Computed values

Measurements on Si (diamond cubic, Fd-3m) find a band gap of 1.12 eV (300 K, absorptance spectroscopy with Tauc analysis). GFN1-xTB (tight binding) predicts that 4H-Si has a calculated band gap of 0.55 eV.
DFT (LDA) gives YInN2 (space group #123) a calculated band gap of 0.00 eV.